| formula | symmetry | system | functional | cell volume per atom [Å^3/atom] | measured |
|---|---|---|---|---|---|
| silicon diselenide | Ibam | - | MACE-MPA-0+D3(BJ) (machine-learned potential) | 28.5 | volume 28.25 Å³/atom (diffraction) |
| S<sub>2</sub>SeSn<sub>4</sub>Te | Pm | - | PET-OMat-S (machine-learned potential) | 28.8 | - |
| AsPtSr | P6<sub>3</sub>/mmc | - | LDA | 22.6 | - |
| Cd<sub>3</sub>S<sub>2</sub>Te<sub>2</sub>Zn | Pm | - | PBE | 29.3 | - |
| platinum | Fm-3m | - | MS2 | 14.9 | volume 15.09 Å³/atom (diffraction) |
| ordered SnS<sub>0.5</sub>Te<sub>0.5</sub> | R-3m | - | SevenNet-0 (machine-learned potential) | 28.6 | - |
| rock-salt LiCl | Fm-3m | - | revPBE+D3(BJ) | 15.8 | volume 17.00 Å³/atom (diffraction) |
| L12 Ni3Ge | Pm-3m | - | CHGNet 0.3.0 (machine-learned potential) | 11.4 | - |
| Co<sub>2</sub>CuPt | P2/m | - | PBEsol | 12.0 | - |
| CoNiPt | P3m1 | - | PET-OMat-S (machine-learned potential) | 12.8 | - |
| alpha-ThSi2-type strontium disilicide | - | - | r2SCAN | 22.8 | volume 22.63 Å³/atom (diffraction) |
| C<sub>2</sub>N<sub>4</sub>Nb<sub>3</sub>Ta<sub>3</sub> | Pmm2 | SL with (m, n) = (1, 1) | LDA | 10.7 | - |
| BrClPd | R-3m | SL with (m, n) = (2, 2) | rev-vdW-DF2 | 22.4 | - |
| rutile stannic oxide | P4<sub>2</sub>/mnm | - | PBEsol+U | 12.1 | volume 11.92 Å³/atom (diffraction) |
| V6NiSi | Pm-3 | 1 + 1 superlattice | PBEsol | 12.5 | - |
| CoCu<sub>3</sub>Ni<sub>2</sub> | P3m1 | - | MACE-MPA-0 (machine-learned potential) | 11.4 | - |